DFT results

BiGaAl2Sb4 (bismuth gallium aluminum antimonide) [P-4m2]
functional: PET-OMat-S (machine-learned potential)
remark: without LO-TO splitting
highest optical phonon frequency at Γ: 300 cm^-1

rhombohedral silver bismuth selenide, ε_[11-20] = +2.4%, uniaxial
functional: MACE-MPA-0 (machine-learned potential)
wavenumber of the lowest-lying optical phonon at the Brillouin zone centre (negative if imaginary): 48.76 cm^-1

fcc iridium
functional: DFT (PBE)
volume: 14.4 Å³ per atom
measured: volume 14.15 Å³/atom (diffraction)

HfMo2N3 (hafnium molybdenum nitride) [C2/m], biaxial ε∥ = +1.6%, (010) plane
functional: DFT (PBEsol)
volume: 10.6 Å³ per atom

HfCoGa intermetallic [P-62m], biaxial ε∥ = -4.5%, (10-10) plane
functional: SevenNet-l3i5 (machine-learned potential)
strain energy Es: 27.21 meV per atom
mean biaxial stress (tension positive): -7.234 GPa

Cu3Ag3Sn2 intermetallic [Pmm2], (001) plane strained biaxially by +2%, remaining dimensions unchanged
functional: DFT (PBEsol)
remark: doubtful
strain energy Es: 8.452 meV per atom

GeSi5N8 [Pm], biaxial ε∥ = -3%, (001) plane
functional: DFT (PBEsol)
remark: doubtful
direction-averaged hole mass mh (harmonic mean): 1.477 mₑ

Zn3InScO6 (zinc indium scandium oxide) [R3m]
functional: DFT (PBEsol)
calculated band gap Eg: 1.00 eV

Co3Au3Sn2 [P-6m2], +3% biaxial strain in the (0001) plane
functional: DFT-LDA
density of electronic states g(E) within roughly 0.2 eV on either side of the Fermi level: 1.104 states/eV per atom
electron spin polarization in an energy window around EF: -49.14 %
max. atomic spin moment ms: 0.928 μB

CdMnSeTe [Cm]
functional: DFT (PBEsol)
lattice parameter a: 18.83 Å
length of lattice vector b: 4.376 Å
unit cell dimension c: 8.679 Å
volumetric mass density: 5.336 g/cc
average nearest-neighbor distance: 2.600 Å
conventional unit cell angle β: 102.6 deg

zinc blende cadmium telluride, ε_[111] = -0.5%, uniaxial
functional: DFT (PBEsol)
remark: without LO-TO splitting
highest optical phonon frequency at Γ: 142 cm^-1
measured: unstrained CdTe (F-43m): highest zone-centre phonon 141 cm⁻¹ (Raman scattering)

Si3Ge3N8 [R3], ε_[0001] = +1.5%, uniaxial
functional: DFT (PBEsol)
lattice parameter a: 9.380 Å
unit cell dimension c: 5.864 Å
volumetric mass density: 4.618 g/cc
average nearest-neighbor distance: 1.774 Å
distance from silicon to the closest atom in its first coordination shell: 1.744 Å
longest center-to-vertex distance in the Si coordination polyhedron: 1.792 Å

h-magnesium oxide [P6_3/mmc]
functional: rigid-ion Morse (force field)
Voigt–Reuss–Hill shear modulus: 40.75 GPa
modulus of elasticity (Hill average): 111.0 GPa
energy difference ΔE vs. the rock salt (B1) structure: 94.59 meV per atom
measured: MgO (cubic, Fm-3m): Young's modulus 320 GPa; MgO (periclase, Fm-3m): shear modulus 131 GPa (298 K, isotropic aggregate (VRH))

h-boron nitride [P6_3/mmc], +1.6% [1-100] uniaxial strain, lateral dimensions fixed
functional: rev-vdW-DF2
average nearest-neighbor distance: 1.457 Å
distance from boron to the closest atom in its first coordination shell: 1.457 Å
longest center-to-vertex distance in the B coordination polyhedron: 1.468 Å

TaNiSi (tantalum nickel silicide) [F-43m]
functional: PET-OMat-S (machine-learned potential)
E_f: -0.33 eV/atom

SbScSe2Te [R3m]
functional: r2SCAN+D3(BJ)
calculated band gap Eg: 0.90 eV

TlGaSeTe [P-6m2]
functional: DFT-LDA
remark: doubtful: it includes the strain energy of another functional's geometry
E_f: -0.22 eV/atom

LiAuSn2 intermetallic [P-3m1], ε_[0001] = -1%, uniaxial
functional: TPSS
density of electronic states g(E) within roughly 0.2 eV on either side of the Fermi level: 0.352 states/eV per atom
average Fermi velocity: 9.812 10⁵ m/s
strain energy Es: 0.308 meV per atom
σ_uniaxial (tensile > 0): -0.545 GPa

AgO [P42/mmc]
functional: DFT (PBEsol)
density of electronic states g(E) within roughly 0.2 eV on either side of the Fermi level: 0.429 states/eV per atom
average Fermi velocity: 3.711 10⁵ m/s

AlSb (aluminum antimonide) [Cmcm]
functional: PET-OMat-S (machine-learned potential)
volume: 24.7 Å³ per atom
measured: AlSb (F-43m): volume 28.86 Å³/atom (diffraction)

Y3Sc2AlN6 (yttrium scandium aluminum nitride) [Cm]
functional: r2SCAN meta-GGA
direction-averaged hole mass mh (harmonic mean): 0.464 mₑ

NaNO2 [Imm2], -1% uniaxial strain along [010]
functional: HSE06@PBE
calculated band gap Eg: 4.42 eV
measured: unstrained NaNO2 (Imm2): optical gap 3.22 eV (77 K, optical absorption onset)

Ag6STeI2 [C2], -2.25% [001] uniaxial strain, lateral dimensions fixed
functional: PBE0@PBE
calculated minimum vertical band gap: 2.098 eV

Sc5In2N7 (scandium indium nitride) [I4/mmm]
functional: PET-OMat-S (machine-learned potential)
volume: 12.0 Å³ per atom